Calculated properties

r²SCAN run on C1 Sn1 (P-4m2) finished: atomic volume = 17.9 A^3/atom
r²SCAN+D3(BJ) run on AlGaSe2Te (R3m) finished: atomic volume = 24.9 A^3/atom
r²SCAN+D3(BJ) run on As2S3 (P-1), +1.5% uniaxial strain along [010] finished: atomic volume = 24.8 A^3/atom; vs experimental value: unstrained As2S3 (P-1): volume 24.42 Å³/atom (diffraction)
r²SCAN run on Ag2 Ca1 Se4 Sn1 (I-42m) finished: atomic volume = 29.3 A^3/atom
r²SCAN run on Ge1 Se1 (P6_3/mmc), +2.4% biaxial strain parallel to (10-10) finished: atomic volume = 23.1 A^3/atom; vs experimental value: unstrained Ge1 Se1 (Pnma): volume 22.57 Å³/atom (diffraction)
HISS run on Ga1 Si1 Sn1 Y1 (P4/mmm) finished: atomic volume = 20.9 A^3/atom
SevenNet-l3i5 (machine-learned potential) run on Ba3 Fe2 Ge1 O9 (P-3m1) finished: atomic volume = 13.2 A^3/atom
optPBE-vdW run on As1 In2 P1 S6 (Pmmm) finished: atomic volume = 26.2 A^3/atom